First-principles data

formula  symmetry  system  theory  remark  calculated Eg (direct) [eV]  expt.
rutile (titania)  -  under uniaxial strain of +3% in the [001] direction, other dimensions fixed  GW (G₀W₀@LDA)  -  3.139  unstrained TiO2 (rutile, P42/mnm): smallest direct gap = 3.2 eV
ordered Sn0.5Si0.5O2  F-43m, no. 216  -  HSE06  -  4.628  -
WMoSe2Te2  Cm, no. 8  under uniaxial strain of +2.4% in the [010] direction, other dimensions fixed  LDA  -  1.009  -
Cs2S3  Cmc21  -  PBEsol+D3(BJ)  -  1.326  -
beta-trisilicon tetranitride  -  -  HSE06@PBE  -  5.961  Si3N4 (Fd-3m): band gap = 5.05 eV
galaxite (manganese aluminum oxide)  -  biaxially strained by -2.4% in the (001) plane  r2SCAN  -  3.191  -
Sr2SiCO6  R32, no. 155  (0001)-plane biaxial strain: +3%, cell clamped out of plane  PBE  -  3.189  -
lanthanum orthoniobate (LaNbO4)  P-4m2, no. 115  -  LAK  -  2.490  LaNbO4 (monoclinic fergusonite, C2/c): band gap = 4.35 eV (powder, UV-vis diffuse reflectance)
GeSiO4  Cmmm  +1.2% uniaxial strain along [001]  revPBE  -  3.075  -
hexagonal yttrium oxide sulfide  P-3m1, no. 164  biaxially strained by +2% in the (11-20) plane  HSE03  -  3.957  -
BaFeF4 (barium iron fluoride)  Cmc21, no. 36  spin-paired calculation  PBE  doubtful: the gap is so narrow that the bands may be crossed or inverted  0.265  -
ordered W0.5Mo0.5S2  -  two-dimensional (2D) nanosheet, in-plane strain: -1%, biaxial  GFN1-xTB (tight binding)  -  1.903  -
AsTaO4  Pnna, no. 52  -  PBE  -  2.829  -
ordered Ge0.5Si2.5N4  Pm, no. 6  -  PBE+D2  -  4.091  -
Y2ScGaN4  R-3m  -  r2SCAN  -  1.764  -
GeSb2Se4  R3m, no. 160  -  HSEsol  doubtful  0.335  -